1. CoPdO$_2$ delafossite, Nb atom occupying a Co lattice site (Nb$_{Co}$), 1/7 substitution: DFT (r2SCAN) lattice constant a 2.854 Å, unit cell dimension c 18.12 Å, average distance from the dopant site to its 6 nearest neighbors 2.004 Å, ΔV$_{atom}$/V$_{atom}$ 4.173 %
2. bct Sn [I4/mmm], (101) surface, 7.7 Å film: WC (remark: doubtful) electronic density of states near the Fermi level (within about 0.2 eV) 0.509 states/eV per atom
3. triclinic CrSi$_4$P$_4$ [P1, No. 1], neutral Si vacancy (V$_{Si}$) (site 4 of 4), 36 atoms/cell: DFT (r2SCAN) electronic density of states near the Fermi level (within about 0.4 eV) 0.136 states/eV per atom, spin polarisation near the Fermi level -49.28 %, total spin magnetic moment of the cell 11.99 Bohr magnetons, maximum local spin moment 3.290 Bohr magnetons
4. cubic ZrFeF$_6$, neutral Zr vacancy (V$_{Zr}$), pure-element reservoirs, 32-atom supercell: r²SCAN+rVV10 (remark: doubtful: the run may have ended in a false, metastable or unconverged electronic or spin state) E$_{form}$ 10.41 eV
5. orthorhombic Al$_2$NiRu$_2$Nb [Amm2, No. 38]: DFT (PBEsol) volume 13.6 Å³ per atom
6. tetragonal Al$_5$Ru$_6$Ti [I4/mmm, No. 139], neutral Ru vacancy (V$_{Ru}$) (next to 6 Al and 2 Ti), 24 atoms/cell: DFT (r2SCAN) mean outward NN displacement Δr around the defect 0.000 Å, maximum host-atom displacement 0.035 Å
7. monoclinic BiMg$_2$Ba$_2$AsH$_2$ [P2$_1$/m, No. 11]: DFT (PBEsol) compression modulus 34 GPa
8. tetragonal Pd$_2$ZrLa(110) slab [P4/mmm, No. 123], film thickness 7.1 Å: hybrid DFT (HSE06) (remark: doubtful) electronic density of states near the Fermi level (within about 0.2 eV) 0.355 states/eV per atom
9. orthorhombic Zn₃SSeTe [Imm2], (100) surface plane, 4.0-Å-thick slab: hybrid DFT (HSE06) theoretical minimum vertical band gap 2.821 eV
10. cubic Fe$_3$Ge [Fm$\bar{3}$m, No. 225]: DFT (r2SCAN) electronic density of states near the Fermi level (within about 0.2 eV) 0.698 states/eV per atom, Fermi velocity averaged over the Fermi surface 4.017 10⁵ m/s, spin polarisation near the Fermi level -43.29 %, maximum local spin moment 2.608 Bohr magnetons [experimental value: Fe3Ge (Pm-3m): ordered moment 2.2 μB (for Fe, magnetization and Mossbauer spectroscopy)]
11. triclinic SnCdO$_2$ [P1, No. 1], neutral O vacancy (V$_{O}$) (next to 3 Cd and 1 Sn), 24 atoms/cell: DD-r²SCANH theoretical largest spacing between adjacent energy levels near the Fermi level 1.888 eV, theoretical gap between the highest occupied and lowest unoccupied levels 1.888 eV
12. monoclinic SnAu$_2$In$_2$ [P2$_1$/m, No. 11]: hybrid DFT (HSE06) theoretical band gap E$_g$ 0.00 eV